GW (G0W0 from PBE) gives h-boron nitride a calculated lowest direct band-gap energy E_dir of 4.919 eV. Experiment gives BN (hexagonal (h-BN), P63/mmc) a smallest direct gap of 6.45 eV (film, doped, 300 K, photocurrent excitation spectroscopy).